Computed values

With HSE12, we obtain for the (0 1 0) surface plane of Ag₂HgGeSe₃Te in Cm (film 12.6 angstroms in thickness) a computed bandgap of 1.66 eV.
With HSE12, we obtain for Sr₂AuIn₃ in Cm a computed bandgap of 0.00 eV.
Calculations on the (0 0 1) surface plane of AuAlS₂ in C2/c (film 11.7 angstroms in thickness) with HSE06 yield a computed bandgap of 2.52 eV.
Calculations on Zn4Se2STe in I-42m with HSE06 yield a computed bandgap of 2.34 eV.
Calculations on the (11-20) surface plane of MgZr₃Rh₄ in R-3m (film 11.4 angstroms in thickness) with r2SCAN yield a computed bandgap of 0.00 eV.
Calculations on the (1 0 0) surface plane of LaAg₃Al in I4mm (film 8.6 angstroms in thickness) with PBEsol yield a computed bandgap of 0.00 eV.
Experimentally, bulk TiIrGe (Pnma) has a band gap of 0 eV (a metal, no gap). Calculations on the (0 1 0) surface plane of TiIrGe in Pnma (film 5.9 angstroms in thickness) with HSE06 yield a computed bandgap of 0.00 eV.
With HISS, we obtain for the (110) surface of Hf2Au3 in I4/mmm (7.3 Å film) a computed bandgap of 0.00 eV.